Na$_{3}$AsSe$_{4}$ in P$\bar{4}$2$_{1}$c, +1.5% biaxial strain in the (001) plane
functional: PET-OMat-S (machine-learned potential)
atomic volume: 26.4 A^3/atom

Pt$_{3}$NiSi$_{4}$ in Pm, -1.2% biaxial strain in the (001) plane
functional: DFT-PBE
atomic volume: 14.4 A^3/atom

W$_{3}$NbS$_{8}$ in Imm2
functional: rev-vdW-DF2
atomic volume: 18.2 A^3/atom

Cu$_{2}$Ni$_{2}$Ru in C2/m, -3% biaxial strain in the (100) plane
functional: DFT-PBEsol
atomic volume: 11.2 A^3/atom

CdHgTe2 in P-6m2, at 2 GPa
functional: PET-OMAD-S (machine-learned potential)
atomic volume: 31.4 A^3/atom

WSeO$_{6}$ in P4mm
functional: MACE-MPA-0 (machine-learned potential)
atomic volume: 14.7 A^3/atom

TiSiO$_{4}$ in P2, +3% uniaxial strain along [001]
functional: SevenNet-l3i5 (machine-learned potential)
atomic volume: 17.0 A^3/atom

ordered Al$_{0.5}$Ga$_{0.5}$VSe$_{4}$ in C2, +0.75% biaxial strain in the (001) plane
functional: DFT-PBEsol
atomic volume: 25.4 A^3/atom

ZrBa$_{2}$Si$_{2}$O$_{8}$ in P4bm, -3% biaxial strain in the (001) plane
functional: DFT-PBE
atomic volume: 15.4 A^3/atom

MnFePtPd in Pmmm, at 5 GPa
functional: SevenNet-0 (machine-learned potential)
atomic volume: 13.2 A^3/atom

MnFePtCo9 in P3m1, +2% biaxial strain in the (0001) plane
functional: SevenNet-0 (machine-learned potential)
atomic volume: 11.6 A^3/atom

chalcopyrite CdSiAs$_{2}$, +3% biaxial strain in the (001) plane
functional: DFT-PBE
atomic volume: 25.3 A^3/atom

V$_{3}$Ga$_{3}$N$_{8}$ in P$\bar{6}$, -1.5% uniaxial strain along [0001]
functional: MACE-MPA-0 (machine-learned potential)
atomic volume: 13.3 A^3/atom

rutile TiO2 in P42/mnm, -2.4% uniaxial strain along [001]
functional: DFT-r2SCAN
atomic volume: 10.3 A^3/atom
measured: unstrained TiO2 (P42/mnm): volume 10.41 Å³/atom (diffraction)

cubic SrTiO3 in Pm-3m, -2% biaxial strain in the (001) plane
functional: DFT (LDA)
atomic volume: 11.2 A^3/atom
measured: unstrained SrTiO3 (Pm-3m): volume 11.91 Å³/atom (diffraction)

SrNi3Si4O12 in C2
functional: PBE+U
atomic volume: 11.4 A^3/atom

MoOS in P4/nmm
functional: PBE+D3(BJ)
atomic volume: 13.5 A^3/atom

AlGaInP$_{3}$ in P3m1, P3m1 order with 33% unlike pairs
functional: GFN1-xTB (tight binding)
atomic volume: 23.1 A^3/atom

InAlO3 in R32, R32 order with 88% unlike pairs
functional: DFT-PBE
atomic volume: 10.9 A^3/atom

zinc-blende CdSe in F-43m, -1.5% uniaxial strain along [001]
functional: DFT-PBE
atomic volume: 29.7 A^3/atom
measured: unstrained CdSe (P63mc): volume 28.05 Å³/atom (diffraction)

Al$_{4}$AsN$_{3}$ in P$\bar{4}$3m
functional: DFT-PBEsol
atomic volume: 13.0 A^3/atom

Ni$_{3}$Er$_{2}$B$_{6}$ in Cmmm
functional: DFT-PBE
atomic volume: 10.4 A^3/atom
measured: volume 10.46 Å³/atom (diffraction)

Rb2LiOs2O6 in R-3
functional: SevenNet-l3i5 (machine-learned potential)
atomic volume: 15.2 A^3/atom

WNb$_{3}$O$_{8}$ in P2/m
functional: PET-MAD-S 1.6 (machine-learned potential)
atomic volume: 11.6 A^3/atom